Computed values

Q: What does PBEsol give for wurtzite CdSe (P63mc)?
A: The elastic stiffness constant C44 is 12.68 GPa, the Hill-averaged Poisson ratio is 0.370, the polycrystalline longitudinal sound velocity is 3.576 km/s, the transverse wave speed c_T in a polycrystalline solid is 1.623 km/s and the Debye temperature from elastic constants is 178.8 K.
Experimentally, it has a C44 of 13.4 GPa, a Poisson's ratio of 0.38 (polycrystal, 295 K, from pulse-echo speeds of sound), a longitudinal speed of sound of 3.86 km/s (single crystal, 300 K, piezoelectrically active mode), a transverse speed of sound of 1540 m/s (hexagonal, class 6mm, piezoelectrically stiffened shear mode v4D) and a Debye temperature of 180 K.